Calculated properties

[PBEsol] FrCrF6 (R-3m), spins alternating (10-11) planes: cell volume per atom = 18.0 Å³/atom
[revTPSS] O9Sr3Ta2Zr (P-3m1, trigonal): cell volume per atom = 13.6 Å³/atom
[r2SCAN+D3(BJ)] GaIn3Se3Te (R3m, rhombohedral), [11-20] axis strained uniaxially by -1.6%: cell volume per atom = 29.5 Å³/atom
[SevenNet-0 (machine-learned potential)] CKNS (Pbcm, orthorhombic): cell volume per atom = 22.2 Å³/atom; vs experiment: volume = 20.93 Å³/atom (diffraction)
[PBEsol] InMn2Ta (P4/mmm, tetragonal), spins antiparallel between neighbouring (100) planes: cell volume per atom = 14.8 Å³/atom
[r²SCAN] CsMg2Cu2As3 (Pmmm): cell volume per atom = 23.4 Å³/atom
[SevenNet-l3i5 (machine-learned potential)] Ca3O6Se (R-3, rhombohedral): cell volume per atom = 12.8 Å³/atom
[r²SCAN] AlN2Ti (R-3m, rhombohedral): cell volume per atom = 8.9 Å³/atom
[rev-vdW-DF2] OSn (Pmn2_1, orthorhombic), biaxially strained by -0.5% in the (100) plane: cell volume per atom = 18.9 Å³/atom; vs experiment: unstrained OSn (P4/nmm): volume = 17.48 Å³/atom (diffraction)
[r²SCAN] O2Ti(B): cell volume per atom = 12.0 Å³/atom; vs experiment: TiO2 (P42/mnm): volume = 10.40 Å³/atom (diffraction)
[HSE06] AlCu2Rh (Pmm2, orthorhombic), biaxially strained by -1% in the (001) plane: cell volume per atom = 12.9 Å³/atom
[r²SCAN] Ti5Pt4Au (P4/mmm): cell volume per atom = 15.5 Å³/atom